Calculated properties

vdW-DF2 predicts that delta′-LiAl3 in Pm-3m has an a-axis length of 4.066 Å. Experiment gives LiAl3 (Pm-3m) a = 4.01 Å (δ' (L1_2), precipitate in Al-Li alloys).
vdW-DF2 predicts that TmAu2 in I4/mmm has an a-axis length of 3.839 Å and a c of 9.252 Å. In the lab, it shows a = 3.648, c = 8.9 Å (MoSi2 type).
B3LYP predicts that ScPd in Pm-3m has an a-axis length of 3.333 Å. Experiment gives it a = 3.282 Å (CsCl type).
r2SCAN+rVV10 gives Bi4Pd3Ce3 in I-43d an a-axis length of 10.039 Å. In the lab, Bi4Pd3Ce3 (I-43d) shows a = 10.058 Å (cubic Y3Sb4Au3 type, XRD).
vdW-DF3-opt2 predicts that Au2Lu in I4/mmm has an a-axis length of 3.646 Å and a c of 8.906 Å. Measurements on it find a = 3.623, c = 8.875 Å (MoSi2 type).
r2SCAN+D3 predicts that fluorite-type SrCl2 in Fm-3m has an a-axis length of 6.955 Å. As measured, it has a = 6.977 Å (fluorite type).
SCAN predicts that Heusler Ru2MnSi in Fm-3m has an a-axis length of 5.854 Å. As measured, it has a = 5.887 Å (L21, 298 K).
HSE06+D3 gives Be3Al2Si6O18 in P6/mcc an a-axis length of 9.182 Å and a c of 9.157 Å. Experimentally, it has a = 9.22, c = 9.22 Å.